DFT results

r2SCAN+SOC predicts that the V-Fe compound VFe (P2₁/m) (remark: not the ground state; doubtful) has a density of states within about 0.2 eV of the Fermi level of 0.807 states/eV per atom, a largest spin moment on one atom of 2.383 μB and a largest orbital moment on one atom, in size of 0.042 μB. As measured, VFe (CsCl type, ordered, Pm-3m) has an ordered moment of 1.14 μB (for Fe, approximate, derived from sublattice moments of 80% ordered sample). r2SCAN+SOC gives the In-Sn compound In₇Sn₂ (P3̄1m) a volume of 26 Å³ per atom. PBEsol+SOC gives magnesium titanium nitride (MgTiN₂) (Pmmn) (remark: doubtful) a mean electron mass of 0.32 electron masses. HSE06 hybrid DFT predicts that Cd1 Na1 O4 P1 (I4̄) has a theoretical band gap of 4.9 eV. DFT-LDA predicts that thallium gallium aluminum antimonide (TlGa₄AlSb₆) (P3m1) has a theoretical band gap of 0.0 eV. DFT (PBEsol) predicts that magnesium niobium sulfide (Mg₂Nb₂S₇) (C2/m) (remark: without LO-TO splitting) has a top optical phonon of 445 cm⁻¹. SOGGA11 predicts that Sc3FeO (Pm-3m) (-1.5% biaxial strain in the (111) plane) has a theoretical band gap of 0.0 eV. DFT (PBEsol) gives lithium zinc thorium telluride (Li₂ZnThTe₄) (P2/m) an energy of formation of -0.8 eV per atom. DFT (PBEsol) predicts that CsLiAg2Te2 (P-3m1) has a volume of 28 Å³ per atom. DFT (PBEsol) gives the Sr-Cu-Bi compound SrCuBi (P6̄m2) an elastic constant C13 of 17.09 GPa, an elastic constant C33 of 71.66 GPa, an elastic constant C44 of 21.30 GPa, a Poisson's ratio (Hill average) of 0.261, a longitudinal speed of sound in a polycrystal of 3.367 km/s and a transverse speed of sound in a polycrystal of 1.915 km/s. r2SCAN meta-GGA gives cesium cobalt sulfide (CsCoS₂) (Immm) (uniaxial [001] strain of -2.4%) a lattice constant a of 5.401 Å, a lattice constant b of 7.237 Å, a lattice constant c of 11.85 Å, a density of 3.669 g/cm³, a mean distance to the nearest neighbour of 2.529 Å and a shortest distance from Cs to its first shell of neighbours of 3.462 Å. HSE06 hybrid DFT gives Hf2SiP3 (P-4m2) a theoretical band gap of 0.0 eV. optB88-vdW gives hafnium tantalum niobium carbide (HfTaNbC₂) (Imm2) ((001) biaxial strain, ε = -2%) a density of states within about 0.2 eV of the Fermi level of 0.289 states/eV per atom. r2SCAN meta-GGA gives Mg5 Se2 Te3 (I4̄m2) (same cell size and shape as Mg₅S₂Te₃) a static permittivity of 7. PET-OMat-S (machine-learned potential) gives Hg3Mg4Se7 (R3) a volume of 28 Å³ per atom. PBEsol+DMFT predicts that MoWGe4 (Cmmm) has a largest lasting moment of a d shell in the paramagnet of 0.000 μB, a largest instantaneous moment of a d shell of 1.709 μB and a mass enhancement of the quasiparticles of 1.041. HSE06 hybrid DFT gives silver telluride (Ag₂Te) (P2₁2₁2₁) a theoretical band gap of 0.5 eV. Experiment gives Ag2Te (P21/c) a band gap of 0.06 eV. DFT (PBEsol) gives the V-Nb compound V₄Nb (R3̄m) (remark: doubtful) a resistivity from phonons at 300 K (in the basal plane) of 42.46 μΩ cm, a resistivity from phonons at 300 K (along c) of 39.35 μΩ cm, an electron-phonon coupling constant λ of 1.573 and an electrons' mean free path at 300 K of 1.421 nm. BLYP predicts that BaSrCaB2O6 (Cm) has a mean electronic relative permittivity of 3.244 and a long-wavelength refractive index (mean over directions) of 1.801. MS-PBEl gives the Ni-Ga-Al compound Ni₂GaAl (Fm3̄m) a volume of 12 Å³ per atom. r2SCAN meta-GGA gives orthorhombic-I HfO2 (Pbca) a static permittivity of 21. Experiment gives HfO2 (phase not stated) a static permittivity of 25 (298 K). PET-OMat-S (machine-learned potential) gives Cd4 S2 Se3 Zn1 (Imm2) a bulk modulus of 50 GPa. HSEsol predicts that the Mo-Ti-Mn compound Mo₂Ti₃Mn (R3̄m) (same cell size and shape as Ta₂Ti₃Mn) (remark: doubtful: the k-mesh, or the interpolation on it, may be too coarse) has a density of states within about 0.2 eV of the Fermi level of 0.614 states/eV per atom. HSE06 hybrid DFT gives the Sr-Mg-Zn compound SrMgZn (P4/nmm) an energy of formation of -0.2 eV per atom.